First-principles data

Crystal	Space group	Case	Functional	Remark	Result	experimental value
sodium nickel zirconium oxide NaNiZrO4	Imma	-	PBE+U	-	net magnetic moment μ 0.14 μ_B/atom	-
zinc sulfide ZnS	F-43m	at the lattice parameters of ZnSe	r2SCAN	without LO-TO splitting	ω_max(Γ) 201 cm-1	unstrained ZnS (F-43m): highest zone-centre phonon 276.9 cm⁻¹ (inelastic neutron scattering at room temperature)